We ran r²SCAN on hafnium zirconium titanium oxide (HfZrTi$_2$O$_8$) in C222, No. 21 (+2% biaxial strain in the (100) plane) and found that its V/N is 13 Å³ per atom.
When tantalum niobium nitride (Ta$_3$Nb$_4$N$_7$) in I4/mmm, No. 139 (I4/mmm order with 57% unlike pairs) is calculated with PET-OMat-S (machine-learned potential), the V/N is 11 Å³ per atom.
We ran r²SCAN on an isolated sheet of molybdenum telluride (MoTe$_2$) and found that its CBM depth below vacuum is 3.9 eV.
When TiSiC$_2$ in P6$_3$mc, No. 186 (-1.5% biaxial strain in the (0001) plane) is calculated with PBEsol, the unit-cell parameter a is 3.121 Å, the unit-cell parameter c is 10.73 Å, the theoretical density is 3.668 g cm⁻³, the average nearest-neighbour interatomic distance is 1.916 Å, the distance from carbon to the closest atom in its first coordination shell is 1.892 Å and the first-shell C bond distance (max.) is 2.068 Å.
When Sr2HfSnO6 in P4/mmm is calculated with r²SCAN, the calculated minimum direct energy gap is 3.859 eV.
We ran PW91 on MgH2TeO5 in C2/c and found that its directional harmonic mean hole mass ⟨1/m$_h$*⟩⁻¹ is 2.783 m0.
We ran r²SCAN on cotunnite (PbCl$_2$) in Pnma, No. 62 (+2.25% biaxial strain in the (010) plane) and found that its unit-cell parameter a is 7.832 Å, its lattice parameter b is 4.459 Å, its unit-cell parameter c is 9.370 Å, its theoretical density is 5.646 g cm⁻³, its average nearest-neighbour interatomic distance is 2.848 Å and its distance from chlorine to the closest atom in its first coordination shell is 2.828 Å. Measurements on PbCl2 (Pnma) find a = 7.608, b = 4.525, c = 9.03 Å (on the paper's own axes). Measurements on unstrained PbCl2 (cotunnite, Pnma) find a density of 5.85 g/cm³.
When the Ti-Co-Zn compound TiCoZn$_2$ in Fm$\bar{3}$m, No. 225 (on the lattice of TiPdZn2) is calculated with PW91, the magnetic moment is 0.0 Bohr magnetons per atom.
When HfZrS$_2$Se$_2$ in Cm, No. 8 is calculated with PBE+D3(BJ), the V/N is 23 Å³ per atom.
We ran PBE+U on potassium nickel hafnium fluoride (KNiHfF$_7$) in Cmcm, No. 63 and found that its V/N is 14 Å³ per atom.
We ran PBE+D4 on indium gallium nitride (InGaN$_2$) in P$\bar{4}$m2, No. 115 (-0.5% biaxial strain in the (001) plane) and found that its lowest zone-centre optic mode frequency (negative when imaginary) is 142.9 1/cm.
When a sheet of AgBiCl4 is calculated with PW91, the ionisation energy is 6.5 eV.
We ran CHGNet 0.3.0 (machine-learned potential) on A-type Y$_2$O$_3$ (remark: without LO-TO splitting) and found that its highest phonon wavenumber at q = 0 (without LO–TO splitting) is 482 1/cm. In experiments on Y2O3 (Ia-3), the highest zone-centre phonon is 592 cm⁻¹ (powder, Raman).
When lithium lead hydride (LiPbH$_3$) in Pm$\bar{3}$m, No. 221 is calculated with PBEsol, the V/N is 10 Å³ per atom.
When the Pt-Cu-Al compound Pt$_2$CuAl in I$\bar{4}$m2, No. 119 is calculated with PET-MAD-S 1.6 (machine-learned potential), the V/N is 14 Å³ per atom.
When M'-YTaO4 in P2/c (-0.75% biaxial strain in the (001) plane) is calculated with HSE06@PBE, the calculated minimum direct energy gap is 6.389 eV. When unstrained YTaO4 (C2/c) is measured, the optical gap is 5.0 eV (single crystal, absorption edge from Tauc plots of polarized transmittance).
When Co2NiCu2 in Imm2 (+1% biaxial strain in the (010) plane) is calculated with PBEsol, the first-shell Cu bond distance (max.) is 2.502 Å and the out-of-plane strain normal to (010) is -1.292 %.
We ran WC on Ti$_2$Nb$_3$CN$_4$ in Immm, No. 71 and found that its calculated E$_{gap}$ is 0.0 eV.
We ran PBEsol on Al$_2$PAs in R$\bar{3}$m, No. 166 and found that its compression modulus is 98 GPa.
We ran r2SCAN0 on lead tin titanium oxide (Pb$_2$SnTiO$_6$) in I4/m, No. 87 and found that its calculated E$_{gap}$ is 4.7 eV.
We ran PBEsol on iron cobalt palladium boride (Fe$_2$CoPdB$_2$) in Cm, No. 8 and found that its V/N is 9 Å³ per atom.
We ran PBEsol on TiMo2C3 in P-6m2 (+4.5% biaxial strain in the (0001) plane) and found that its near-Fermi-level density of states (DOS, window half-width ≈ 0.4 eV) is 0.476 states/eV per atom.
When Ga$_5$Al$_5$C$_6$P$_2$ in P3m1, No. 156 is calculated with PBEsol, the theoretical density is 4.211 g cm⁻³, the average nearest-neighbour interatomic distance is 2.055 Å, the unit-cell parameter a is 3.441 Å, the unit-cell parameter c is 23.75 Å and the average distance from the P site to its 4 nearest neighbors is 2.276 Å.
We ran PET-OMat-S (machine-learned potential) on HfWNb2O8 in Cmm2 and found that its lowest zone-centre optic mode frequency (negative when imaginary) is 90.28 1/cm.
We ran PBEsol on a sheet of MoReS4 (on the lattice of MoReSe4) and found that its electron work function is 4.4 eV.
When RbAsF$_6$ in R$\bar{3}$, No. 148 (at 3 GPa) is calculated with PBE, the calculated E$_{gap}$ is 5.0 eV.
We ran HSE06@PBE on BaPbZr2O6 in Amm2 (+1.2% biaxial strain in the (001) plane) and found that its calculated minimum direct energy gap is 4.899 eV.
We ran PET-OMat-S (machine-learned potential) on Heusler MnCo$_2$Si and found that its isotropic aggregate V$_P$ is 6.720 km/s, its polycrystalline transverse sound velocity is 3.592 km/s and its Debye temperature derived from elastic moduli is 534.6 K. As measured, MnCo2Si (Fm-3m) has a Debye temperature of 520 K (calorimetric, low-temperature specific heat).
We ran r2SCAN+D3(BJ) on ytterbium silicide (YbSi) in Cmcm, No. 63 (+1.6% uniaxial strain along [100], other dimensions held) (remark: 4f levels left out) and found that its calculated E$_{gap}$ is 0.0 eV.
When Tl$_2$CO$_3$ in C2/m, No. 12 (+4.5% biaxial strain in the (010) plane, other dimensions held) is calculated with PBEsol (remark: doubtful), the directional harmonic mean hole mass ⟨1/m$_h$*⟩⁻¹ is 3.563 m0.
When Pt2Co21B6 in Fm-3m is calculated with MACE-MPA-0 (machine-learned potential), the compression modulus is 244 GPa.
We ran GFN1-xTB (tight binding) on tin silicide (SnSi$_3$) in R$\bar{3}$m, No. 166 and found that its lowest zone-centre optic mode frequency (negative when imaginary) is 52.04 1/cm.